Calculated properties

| Formula | Space group | expt. | Theory | Result |
|---|---|---|---|---|
| NaTeO2Cl | P21/m | - | r2SCAN meta-GGA | electron mass (along b) 0.31 m_e; electron mass (at 3° from [10−1]) 1.2 m_e; electron mass (at 15° from [101]) 3.6 m_e |
| Cs4B9S9 | P-1 | - | r2SCAN meta-GGA | electron mass (at 7° from the normal to the ac plane) 1.1 m_e; electron mass (at 9° from [101]) 2.1 m_e; electron mass (at 11° from [10−1]) 6.2 m_e |
| monoclinic Rb2WCl2F4 | C2/m | - | r²SCAN+U | electron mass (along b) 6.1 m_e |
| Ca5Sb3F | I4/mcm | - | r²SCAN+rVV10 | electron mass (in the ab plane) 0.56 m_e; electron mass (along c) 0.68 m_e |
| tetragonal Fr4VS4 | P4_2/nmc | - | r²SCAN+rVV10 | electron mass (in the ab plane) 2.9 m_e; electron mass (along c) 5.5 m_e |
| orthorhombic Ba2Pt(OH)8 | Pbca | - | r2SCAN meta-GGA | electron mass (along c) 1.3 m_e; electron mass (along b) 1.5 m_e; electron mass (along a) 2.1 m_e |
| monoclinic C6H8O6 | P2_1 | - | r²SCAN+rVV10 | electron mass (along b) 2.7 m_e; electron mass (at 7° from the normal to the ab plane) 6.8 m_e; electron mass (at 7° from a) 9.4 m_e |
| PbMgCdCl6 | P-31c | - | r²SCAN+rVV10 | electron mass (in the ab plane) 1.3 m_e; electron mass (along c) 0.96 m_e |
| rhombohedral Rb4Ac3InO8 | R-3m | - | r2SCAN meta-GGA | electron mass (in the ab plane) 0.32 m_e; electron mass (along c) 0.42 m_e |
| beta-NiUO4 | - | - | r²SCAN+U | electron mass (along b) 6.0 m_e; electron mass (along c) 8.7 m_e; electron mass (along a) 31 m_e |
| monoclinic Cs2MgBe2Se4 | C2/m | - | r²SCAN+rVV10 | electron mass (along b) 0.46 m_e; electron mass (at 2° from the normal to the bc plane) 0.81 m_e; electron mass (at 2° from c) 1.4 m_e |
| orthorhombic C4H4Li2O6 | C222_1 | - | r²SCAN+rVV10 | electron mass (along c) 1.5 m_e; electron mass (along a) 2.9 m_e; electron mass (along b) 17 m_e |
| RbIrH2Cl8 | P-1 | - | r²SCAN+rVV10 | electron mass (at 7° from b) 17 m_e; electron mass (at 21° from [10−1]) 26 m_e |
| CsHgTe | Immm | - | r²SCAN+rVV10 | electron mass (along a) 0.17 m_e; electron mass (along c) 0.20 m_e; electron mass (along b) 24 m_e |
| monoclinic CsCu(SO4)2 | C2/m | - | r2SCAN meta-GGA | electron mass (along a) 3.0 m_e; electron mass (along b) 5.2 m_e |
| triclinic AuAlTe2 | P-1 | - | r²SCAN+rVV10 | electron mass (at 8° from the normal to the ac plane) 0.23 m_e; electron mass (at 11° from c) 0.56 m_e; electron mass (at 8° from the normal to the bc plane) 0.63 m_e |
| rhombohedral Cs2RbRh3F12 | R-3m | - | r2SCAN meta-GGA | electron mass (in the ab plane) 3.1 m_e |
| triclinic C12H15N5O8 | P-1 | - | r²SCAN+rVV10 | electron mass (at 22° from [10−1]) 2.1 m_e; electron mass (along [111]) 13 m_e; electron mass (at 13° from b) 14 m_e |
| orthorhombic CaInAlS4 | Cmcm | - | r2SCAN meta-GGA | electron mass (along c) 0.19 m_e; electron mass (along b) 0.45 m_e; electron mass (along a) 0.52 m_e |
| Tl2Y2US6 | C2/m | - | r²SCAN+rVV10 | electron mass (at 2° from a) 6.4 m_e; electron mass (along b) 7.6 m_e; electron mass (at 2° from the normal to the ab plane) 26 m_e |
| Na5H7Se4O18 | P-1 | - | r2SCAN meta-GGA | electron mass (at 23° from [1−1−1]) 0.59 m_e; electron mass (at 15° from [101]) 0.62 m_e; electron mass (at 16° from [110]) 0.63 m_e |
| BaWN3 | P1 | - | r2SCAN meta-GGA | electron mass (at 3° from a) 0.61 m_e; electron mass (at 9° from [011]) 2.4 m_e; electron mass (at 11° from [01−1]) 28 m_e |
| Ruddlesden–Popper Li2CaTa2O7 | Pnma | - | r2SCAN meta-GGA | electron mass (along a) 0.41 m_e; electron mass (along c) 0.54 m_e |
| CsRbSiO3 | C2/m | - | r2SCAN meta-GGA | electron mass (along b) 0.40 m_e; electron mass (at 10° from [10−1]) 0.42 m_e; electron mass (at 14° from [101]) 0.43 m_e |
| monoclinic Tl2FeCl2F2 | C2/m | - | r²SCAN+U+rVV10 | electron mass (at 10° from a) 0.32 m_e; electron mass (at 10° from the normal to the ab plane) 0.47 m_e; electron mass (along b) 0.53 m_e |
| monoclinic K3CrBr6 | P2_1/c | - | r²SCAN+U+rVV10 | electron mass (along b) 4.6 m_e; electron mass (at 5° from a) 6.9 m_e; electron mass (at 5° from the normal to the ab plane) 12 m_e |
| tetragonal CdAs2 | P4_12_12 | CdAs2 (I4122): electron mass 0.58 m_e (in the basal plane, cyclotron resonance), electron mass 0.15 m_e (along c, cyclotron resonance) | r²SCAN+rVV10 | electron mass (in the ab plane) 0.16 m_e; electron mass (along c) 0.15 m_e |
| monoclinic Tl2Hg2UI6 | C2/m | - | r²SCAN+rVV10 | electron mass (at 5° from [101]) 9.4 m_e; electron mass (along b) 35 m_e; electron mass (at 4° from [10−1]) 41 m_e |
| monoclinic FeGa2GeO6 | C2/c | - | r²SCAN+U | electron mass (at 2° from [10−1]) 0.29 m_e; electron mass (at 29° from the normal to the ab plane) 0.30 m_e; electron mass (along b) 0.31 m_e |
| CeY2NpO8 | Pmmm | - | r2SCAN meta-GGA | electron mass (along a) 3.2 m_e; electron mass (along b) 4.1 m_e; electron mass (along c) 13 m_e |
| trigonal PdThTe2 | P3m1 | - | r²SCAN+rVV10 | electron mass (in the ab plane) 0.62 m_e; electron mass (along c) 1.6 m_e |
| monoclinic SrAl2H8 | C2/m | - | r2SCAN meta-GGA | electron mass (at 5° from the normal to the ab plane) 0.35 m_e; electron mass (at 5° from a) 0.81 m_e; electron mass (along b) 0.84 m_e |